Simulation summary

crystal & space group & system & method & cell volume per atom [A^3/atom] & expt. \\
\hline
MoCa₂O₄ & No. 55 & - & HSE & 12.6 & - \\
SnTl₃Cs & No. 63 & - & r2SCAN+rVV10 & 35.0 & - \\
In3SnO6 & R-3 & - & r²SCAN & 13.5 & - \\
monoclinic WO3 & P21/c & - & r²SCAN & 13.4 & volume 13.22 Å³/atom (diffraction) \\
Sn₃Co₂Te₃ & No. 148 & - & r²SCAN & 23.8 & - \\
Pr₄AsS₃ & No. 166 & ISPIN = 1 & r²SCAN & 25.4 & - \\
TlTeI₃ & No. 14 & - & HSE & 46.6 & - \\
Ac4N3 & R-3m & - & r²SCAN & 24.9 & - \\
NaAuIn2 & Cmcm & - & optB86b-vdW & 23.4 & - \\
GaFe₃Ge₂ & No. 191 & - & r²SCAN & 14.5 & - \\
AlZnCdSbTe₂ & No. 8 & - & r²SCAN & 30.9 & - \\
CuCo4InTe8 & F-43m & - & r²SCAN & 23.7 & - \\
Cu₂TlSe₃ & No. 12 & - & HSE & 24.0 & - \\
Ca2CoIn8 & P4/mmm & - & r²SCAN & 23.6 & - \\
Nb₃Te₂ & No. 139 & - & r2SCAN+rVV10 & 22.6 & - \\
monoclinic MnSb₂S₄ & No. 12 & - & r2SCAN+rVV10 & 23.5 & MnSb2S4 (Pnma): volume 22.45 Å³/atom (diffraction) \\
TcPr₂ & No. 62 & ISPIN = 1 & r²SCAN & 26.7 & - \\
strontium zirconate & No. 63 & - & r2SCAN+rVV10 & 13.8 & SrZrO3 (Pnma): volume 13.79 Å³/atom (diffraction) \\
Mg₂Rb₂Te₃ & No. 62 & - & r2SCAN+rVV10 & 36.5 & - \\
PtCuF₆ & No. 2 & - & r2SCAN+U & 12.1 & - \\
ZnSr₃Li₃ & No. 44 & - & r²SCAN & 34.8 & - \\
silver molybdate & No. 227 & - & r²SCAN & 14.4 & volume 14.45 Å³/atom (298 K, diffraction) \\
aluminum sulfide & No. 167 & - & HSE & 17.1 & - \\
PbIn₃Cs & No. 63 & - & r²SCAN & 34.2 & - \\